First-principles data

C14H16Cu2N8S4 (P-1, #2), pressurized to 2 GPa by DFT-LDA -> largest spin moment on one atom 0.411 μB
Na2Sn2O5 (C2/m, #12) by r2SCAN meta-GGA (remark: doubtful) -> hole mass (harmonic mean over directions) 3.350 m_e
Fe5PtPdNi3 (Amm2) by PET-OMat-S (machine-learned potential) (remark: without LO-TO splitting) -> highest zone-center phonon 261 cm⁻¹
Ni4In3Sn2Sb (P3m1) by revTPSS (remark: doubtful: it includes the strain energy of another functional's geometry) -> formation energy -0.18 eV per atom
BaCaTi2O6 (Pmm2, #25) by HSE12 -> calculated smallest direct gap 4.450 eV
Mn2Co21B6 (Fm-3m, #225), biaxial ε_∥ = -1.5%, (001) plane by r2SCAN meta-GGA -> magnetic moment 1.22 μB per atom
Fe3Al4 (I4/mmm, #139) by DFT-LDA -> density of states within about 0.2 eV of the Fermi level 0.487 states/eV per atom, spin polarisation near the Fermi level 29.18 %, largest spin moment on one atom 1.849 μB
Sb2Sc2Se3Te3 (R3m) by rev-vdW-DF2 -> volume 27.8 Å³ per atom
WTeO6 (Cmmm, #65), biaxial ε_∥ = -1.6%, (100) plane by r2SCAN meta-GGA (remark: doubtful) -> hole mass (harmonic mean over directions) 1.642 m_e
MgHfPtZn (P-42m) by r2SCAN meta-GGA -> volume 17.0 Å³ per atom
K2TaRuO6 (Fm-3m) by DFT (PBEsol) (remark: not the ground state; doubtful) -> shear modulus (Hill average) 121.1 GPa, Young's modulus (Hill average) 301.1 GPa, elastic constant C11 428.5 GPa, elastic constant C12 78.46 GPa, elastic constant C44 94.30 GPa, Poisson's ratio (Hill average) 0.243
TiCo (Pm-3m, #221), +2% (110) biaxial strain, out-of-plane dimension fixed by rev-vdW-DF2 -> density of states within about 0.2 eV of the Fermi level 1.217 states/eV per atom, mean Fermi velocity 3.064 10⁵ m/s, spin polarisation near the Fermi level 10.20 %, largest spin moment on one atom 0.739 μB
Hf4Fe3Pt (P4/mmm, #123) by DFT-LDA -> density of states within about 0.2 eV of the Fermi level 0.560 states/eV per atom
GeS (Amm2, #38) by r²SCAN+rVV10 -> volume 21.2 Å³ per atom; vs expt.: GeS (Pnma): volume 20.48 Å³/atom (diffraction)
ZrMo2SnSe8 (P2/m, #10) by GFN1-xTB (tight binding) (remark: doubtful: it relaxed to a cell whose proportions differ from the given one's by over 8%) -> calculated band gap 0.00 eV
Hg4SSe2Te (P4mm) by DFT (PBEsol) -> density of states within about 0.2 eV of the Fermi level 0.517 states/eV per atom, shear modulus (Hill average) 19.74 GPa, Young's modulus (Hill average) 53.64 GPa, elastic constant C11 94.97 GPa, elastic constant C12 58.56 GPa, elastic constant C13 47.45 GPa
ZrO2 (Pca21, #29), +3% shear, axes [010] and [100] by DFT (PBEsol) -> calculated smallest direct gap 3.946 eV; vs expt.: unstrained ZrO2 (monoclinic, P21/c): smallest direct gap 5.3 eV (electron energy loss spectroscopy)
CsRb2AsO4 (I-42m, #121) by r2SCAN meta-GGA -> electron effective mass 0.42 electron masses
Ru3GaGe2 (P-6m2, #187) by RPA@r²SCAN -> energy relative to the P6/mmm order with 60% unlike pairs 100.8 meV/atom
NaBaAs (P-62m, #189) by DFT (PBEsol) -> elastic constant C13 20.58 GPa, elastic constant C33 69.08 GPa, elastic constant C44 26.59 GPa, Poisson's ratio (Hill average) 0.225, longitudinal speed of sound in a polycrystal 3.786 km/s, transverse speed of sound in a polycrystal 2.255 km/s
Ti4N3 (R-3m, #166) by RPA@r²SCAN -> formation energy -1.59 eV per atom
Hg5Se4Te (R3m, #160), biaxial ε_∥ = +3%, (0001) plane by DFT (PBEsol) -> energy relative to the unstrained cell 13.25 meV/atom, mean in-plane stress, positive in tension 2.321 GPa
PuRh3 (Pm-3m, #221) by r2SCAN meta-GGA (remark: without LO-TO splitting) -> highest zone-center phonon 181 cm⁻¹
CdSnO3 (R-3c), +2% biaxial strain in the (0001) plane by r2SCAN meta-GGA -> lattice constant a 5.682 Å, lattice constant c 13.58 Å, density 7.326 g/cm³, mean distance to the nearest neighbour 2.113 Å, shortest distance from Sn to its first shell of neighbours 2.086 Å, longest distance from Sn to its first shell of neighbours 2.086 Å; vs expt.: unstrained CdSnO3 (perovskite type, Pnma): density 7.615 g/cm³ (X-ray cell volume)